When Li2 O6 Rb1 Sc3 in No. 164 is calculated with HSE06, the calculated band gap is 5.1 eV.
We ran r2SCAN+rVV10 on Br1 H5 K9 Sb3 in No. 1 and found that its calculated band gap is 2.2 eV.
When Al1 La3 S7 Ti1 in No. 173 is calculated with r2SCAN (remark: the magnetic order is undecided), the net magnetic moment is 0.2 μB/atom.
Experimentally, Li2IrO3 (C2/m) has a band gap of 0.34 eV (optical conductivity onset). When Li2IrO3 in C2/c is calculated with HSE06, the calculated band gap is 1.7 eV.
When Al2 B2 Mn5 in No. 64 is calculated with r2SCAN, the bulk modulus is 122 GPa.
When O5 Sn1 Th2 in No. 11 is calculated with r2SCAN, the density is 8.49 g/cm³ and the cohesive energy is 7.13 eV/atom.
When Cs9 In1 N60 Rb10 in No. 1 is calculated with r2SCAN+rVV10, the shear modulus is 8 GPa and the Young's modulus is 20 GPa.
When Cr2 Ga1 O6 Rh1 in No. 33 is calculated with HSE06, the net magnetic moment is 0.0 μB/atom.